Calculated properties

In experiments on unstrained TiO2 (rutile, P42/mnm), the highest zone-centre phonon is 826 cm⁻¹ (single crystal, B2g mode). DFT (PBE) gives rutile TiO2 in P42/mnm (+3% biaxial strain in the (100) plane, other dimensions held) (remark: without LO-TO splitting) a maximum zone-center phonon frequency (no LO-TO splitting) of 707 cm-1. PBE+D3(BJ) gives In<sub>6</sub>Ga<sub>2</sub>Se<sub>5</sub>S<sub>3</sub> in P3m1, no. 156 a CBM effective mass of 0.10 mₑ. DFT (PBEsol) predicts that B2 MgSc has a mean atomic volume of 23 Å³/atom. DFT (PBEsol) predicts that Ba2CuTe3 in P-6 (at 6 GPa) (remark: doubtful) has a density of states at the Fermi energy of 0.273 states/eV per atom. BLYP gives In<sub>7</sub>AlN<sub>6</sub>Sb<sub>2</sub> in Pm, no. 6 a DOS near E<sub>F</sub> (about ±0.4 eV) of 0.158 states/eV per atom. PBE+U predicts that Mg<sub>2</sub>MnGaO<sub>5</sub> in Ima2, no. 46 has a unit-cell parameter a of 13.55 Å, a lattice parameter b of 5.297 Å and a lattice constant c of 5.397 Å. DFT (PBE) gives a freestanding sheet of V<sub>2</sub>ZrTiS<sub>8</sub> a net magnetization of 0.2 μB per atom. DFT (PBEsol) predicts that Lu<sub>2</sub>GaScS<sub>6</sub> in P-6m2, no. 187 has a CBM effective mass of 0.35 mₑ. Measurements on YN (cubic, Fm-3m) find a formation enthalpy of -299.2 kJ/mol (298 K). DFT (PBE) predicts that yttrium(III) nitride in P6<sub>3</sub>/mmc, no. 194 (initial structure: wurtzite) has a heat of formation of -1.6 eV per atom. DFT (PBEsol) gives LiAgCO<sub>3</sub> in P2<sub>1</sub>/c, no. 14 (P21 configuration, 83% heteroatomic pairs) a configurational energy relative to the ordered P21 structure containing 67% unlike pairs of -4.526 meV atom⁻¹. When TiN (Fm-3m) is measured, the volume is 9.51 Å³/atom (diffraction). DFT (PBEsol) predicts that rock-salt TiN in Fm-3m has a mean atomic volume of 9 Å³/atom. Experimentally, AlSb (F-43m) has a static permittivity of 11.21 (300 K, from infrared measurement). DFT (PBE) gives zincblende aluminium antimonide (remark: doubtful) an ε<sub>s</sub> of 13. PET-OMat-S (machine-learned potential) predicts that Hf<sub>2</sub>ZrTiN<sub>4</sub> in Cm, no. 8 ((001) plane strained biaxially by +1.6%) has a mean atomic volume of 12 Å³/atom. DFT (PBEsol) gives NbMnB<sub>4</sub> in Pmmm, no. 47 (under uniaxial strain of +1.5% in the [010] direction) a net magnetization of 0.0 μB per atom. DFT (PBEsol) predicts that a freestanding sheet of BiNbS<sub>2</sub>Se<sub>2</sub> (biaxial in-plane strain ε = +1.5%) (remark: doubtful) has an ionization potential of 5.6 eV. DFT (PBE) gives B2 cobalt monoaluminide in Pm-3m, no. 221 (at a pressure of 5 GPa) a DOS near E<sub>F</sub> (about ±0.2 eV) of 0.377 states/eV per atom.